Computed values

At the MACE-MPA-0 (machine-learned potential) level, SnSi2O6 [C222] shows a volume of 16 Å³ per atom. According to rVV10, trigonal W2S3Te [P3m1] has a volume of 20 Å³ per atom. In experiments on Ca3SnO (Pm-3m), the volume is 22.59 Å³/atom (diffraction). At the r²SCAN level, antiperovskite Ca3SnO [Pm-3m] shows a volume of 22 Å³ per atom. At the rigid-ion Morse (force field) level, Sr2TiSnO6 [I4/m] (+0.8% uniaxial strain along [100]) (remark: doubtful: this method may have relaxed the cell to another structure than the given one) shows a volume of 13 Å³ per atom. According to GGA-PBEsol, tetragonal WCs2F4Cl2 [P4/mmm] has a volume of 21 Å³ per atom. According to r2SCAN+D3(BJ), rhombohedral K2ClBr [R-3m] has a volume of 33 Å³ per atom. At the MACE-MPA-0+D3(BJ) (machine-learned potential) level, orthorhombic Ti2CaBaO6 [Pmm2] (remark: doubtful: it relaxed to a cell whose proportions differ from the given one's by over 8%) shows a volume of 12 Å³ per atom. At the GGA-PBEsol level, rhombohedral Ge3SiC [R3m] shows a volume of 18 Å³ per atom. Experiment gives unstrained WSe2 (P63/mmc) a volume of 20.26 Å³/atom (diffraction). At the LDA level, 2H-WSe2 [P63/mmc] (-1% biaxial strain in the (0001) plane) shows a volume of 19 Å³ per atom. According to PBE+D4, rhombohedral BiSbS3 [R3m] has a volume of 25 Å³ per atom. At the GGA-PBE level, Cd2HgS2Se [P3m1] (+0.8% biaxial strain in the (0001) plane) shows a volume of 28 Å³ per atom. According to PET-OMAD-S (machine-learned potential), monoclinic Ti8Si5Ge3 [P2/m] (uniaxial strain ε = +1% along [001]) (remark: doubtful) has a volume of 15 Å³ per atom. In the lab, Al2O3 (R-3c) shows a volume of 8.53 Å³/atom (diffraction). At the CHGNet 0.3.0 (machine-learned potential) level, rhombohedral Al2O3 [R3m] shows a volume of 9 Å³ per atom. According to GFN1-xTB (tight binding), trigonal MoW2NbSe8 [P3m1] has a volume of 19 Å³ per atom. At the PET-OMAD-S (machine-learned potential) level, orthorhombic Nb5HfN6 [Cmmm] shows a volume of 11 Å³ per atom. According to rev-vdW-DF2, trigonal MoSnSe4 [P3m1] (at 4 GPa) has a volume of 21 Å³ per atom. According to PET-OMat-S (machine-learned potential), SnSeN2S [I-4m2] has a volume of 16 Å³ per atom. In experiments on BeSO4 (I-4), the volume is 11.59 Å³/atom (diffraction). At the r²SCAN level, BeSO4 [F-43m] shows a volume of 15 Å³ per atom. According to LDA, CsCl-type CoSi has a volume of 10 Å³ per atom. At the GGA-PBEsol level, tetragonal AlInPSb [P-4m2] shows a volume of 27 Å³ per atom. According to PET-OMat-S (machine-learned potential), GeSb2S4 [I-4m2] has a volume of 23 Å³ per atom. According to GGA-PBEsol, rhombohedral GaInSc2O6 [R3] has a volume of 11 Å³ per atom. At the LDA level, GaAl2Sb3 [P3m1] shows a volume of 28 Å³ per atom. Experiment gives unstrained AlLaO3 (Pm-3m) a volume of 11.11 Å³/atom (diffraction). At the GGA-PBE level, cubic AlLaO3 [Pm-3m] (+1% biaxial strain parallel to (111)) shows a volume of 11 Å³ per atom.